Computed values

Compound & Space group & Case & Functional & Computed smallest direct gap [eV] & expt. \\
\hline
HfSO₅ & Pnma, no. 62 & - & DFT (PBE) & 4.241 & - \\
Sr2BiAsO6 & I4/m & -4.5% biaxial strain in the (001) plane & HSE06@PBE & 3.725 & - \\
HfF₂I₂ & Cmmm, no. 65 & - & HSE06@PBE & 2.939 & - \\
perovskite caesium cadmium fluoride & - & - & HSE06+D3(BJ) & 6.361 & - \\
MgCdZn2S4 & P3m1 & -1.5% uniaxial strain along [11-20] & PBE+D3(BJ)+U & 1.846 & - \\
h-boron nitride & P6₃/mmc, no. 194 & - & MS2 & 3.985 & BN (hexagonal (layered), P63/mmc): smallest direct gap 6.42 eV (film, 300 K, photocurrent excitation spectroscopy) \\
c-boron monoarsenide & - & - & GW (G₀W₀@PBEsol) & 4.100 & smallest direct gap 4.12 eV (zinc blende, 300 K, spectroscopic ellipsometry) \\
ordered Sn₀.₂₅Si₀.₇₅O₂ & Pmmm, no. 47 & biaxially strained by +2% in the (001) plane & PBEsol+D3 & 2.364 & - \\
potassium mercury oxide K₂HgO₂ & I4/mmm, no. 139 & under uniaxial strain of +0.5% in the [110] direction & HSE06@PBE & 3.789 & - \\
ordered GaP₀.₅As₀.₅ & Cm, no. 8 & - & HSE06@PBE & 1.592 & GaP0.5As0.5 (alloy, F-43m): smallest direct gap 2.04 eV (polycrystal, 1e+17 carriers per cm³, 300 K, electroreflectance) \\
ordered SnS₀.₅Se₀.₂₅Te₀.₂₅ & Pm, no. 6 & biaxially strained by +0.5% in the (100) plane & GLLB-SC & 1.201 & - \\
cubic zirconium(IV) oxide & Fm3̄m, no. 225 & at a pressure of 10 GPa & mBJ & 5.007 & ZrO2 (monoclinic, P21/c) at ambient pressure: smallest direct gap 5.3 eV (electron energy loss spectroscopy) \\
Sr₂Hf₂O₅Te & I422, no. 97 & at a pressure of 6 GPa & HSE06@PBE & 2.901 & - \\
LiPF6 & R-3 & - & HSE06@PBE & 10.09 & - \\
TiSi₃C₄ & P3m1, no. 156 & - & DFT (PBE) & 1.429 & - \\
Li2ScBiS4 & C2/m & - & MS2 & 2.095 & - \\
CsCl-type caesium bromide & - & - & HSE06@PBE & 5.740 & band gap 7.3 eV (CsCl type, mostly low-temperature values) \\
hafnium tin selenide HfSnSe₄ & P3̄m1, no. 164 & - & r2SCAN meta-GGA & 1.271 & - \\
cubic perovskite lanthanum aluminium oxide & - & under uniaxial strain of -4.5% in the [111] direction & GW (G₀W₀@PBE) & 4.464 & unstrained LaAlO3 (perovskite, R-3c): band gap 5.6 eV \\
zinc blende aluminium nitride & - & under uniaxial strain of +2.4% in the [111] direction, other dimensions fixed & GW (G₀W₀@PBE) & 5.249 & AlN (F-43m): smallest direct gap 5.93 eV (film, spectroscopic ellipsometry) \\
ordered HfSn₀.₅Ge₀.₅O₄ & Cmmm, no. 65 & biaxially strained by -0.5% in the (001) plane & DFT-LDA & 1.890 & - \\
InAl2As3 & I-4m2 & - & HSE06 hybrid DFT & 1.828 & - \\
sodium lithium fluoride NaLi₂F₃ & I4/mmm, no. 139 & - & rSCAN & 8.151 & - \\
lithium metaantimonate (LiSbO₃) & R3̄, no. 148 & at the lattice parameters of LiBiO₃ & HSE06@PBE & 3.952 & - \\